Compound  Symmetry  System  Functional  Remark  Calculated band gap [eV]  expt.
SnIn₂S  I4̄2d  -  GGA-PBEsol  -  0.00  -
La2ZnNiO6  R-3  -  PBEsol+DMFT  -  1.30  -
Hf6ZnAg5  Cmm2  -  HSE  -  0.00  -
AlBP₂  Pmn2₁  +2.25% uniaxial strain along [100]  LC-ωPBE  -  5.96  -
SnC₅Si₂  I4̄  -  r²SCAN  -  1.21  -
ZnTiZr  P4/mmm  -  HSE  -  0.00  -
Zr3NiO  Cmcm  -0.75% biaxial strain in the (010) plane  PBEsol+DMFT  -  0.00  -
Zr₃HfO  Pm3̄m  -  r²SCAN  -  0.00  -
TlTeH  P-1  -  r2SCAN+rVV10  -  0.50  -
Ir₂LaB₂N  I4/mmm  -  BLYP  -  0.00  -
SnHfSi2O8  P2/m  on the lattice of SnGeSi2O8  PBE0  -  4.67  -
hexagonal lanthanum oxide  -  +1.2% shear strain between [0001] and [11-20]  GGA-PBEsol  -  3.77  unstrained La2O3 (P-3m1): band gap = 5.4 eV (single crystal, optical absorption edge)
Cd₅Ba  P6/mmm  -  HSE  -  0.00  -
InGaYLa  F4̄3m  -  HSE  -  0.00  -
BaRh3Sn2  P6/mmm  -  HSE  -  0.00  -
Al₃PSb₂  P3m1  -  DFT-LDA  doubtful: the gap is so narrow that the bands may be crossed or inverted  0.02  -